Computed values

Compound & Space group & Case & Method & Remark & Result & experiment \\
\hline
CdTe & R3m & - & DFT-PBEsol & - & lowest zone-centre optic mode frequency (negative when imaginary) 20.76 1/cm & - \\
orthorhombic PdTi martensite & - & - & BEEF-vdW & - & lowest zone-centre optic mode frequency (negative when imaginary) 72.37 1/cm & - \\
rock-salt MgS & Fm-3m & - & DFT-HSE06 & without LO-TO splitting & top zone-centre optical mode 235 1/cm & highest zone-centre phonon = 240 cm⁻¹ (infrared spectroscopy) \\
In2AlGaS4 & P1 & - & DFT-PBEsol & without LO-TO splitting & top zone-centre optical mode 459 1/cm & - \\
BNbO$_4$ & I$\bar{4}$ & - & LDA+U & without LO-TO splitting & top zone-centre optical mode 1150 1/cm & - \\
In$_4$YN$_5$ & I$\bar{4}$m2 & - & r2SCAN+D3(BJ)-ATM & - & E$_{form}$ -0.42 eV/atom & - \\
Zn5Se3STe & Cm & -1% biaxial strain in the (001) plane & DFT-PBEsol & - & volume per atom 22.5 Å³/atom & - \\
MoNbAl2 & P4/mmm & - & DFT (LDA) & - & volume per atom 15.3 Å³/atom & - \\
BaSr2As2 & P-3m1 & - & DFT-r2SCAN & doubtful & directionally averaged hole effective mass (harmonic mean) 1.320 m₀ & - \\
Sn$_2$Si$_3$C$_3$ & Pm & - & DFT-PBEsol & without LO-TO splitting & top zone-centre optical mode 1022 1/cm & - \\
Au2Ag2In3Sn5 & Fmm2 & - & WC & doubtful: it includes the strain energy of another functional's geometry & ΔE$_{mix}$ vs. P4/mmm AuAgIn$_4$ and P4/mmm AuAgSn$_4$ -3.912 meV/atom & - \\
γ-Ge3N4 & Fd-3m & +1% uniaxial strain along [001] & evGW0@PBEsol & - & calculated E$_g$ (direct) 3.236 eV & - \\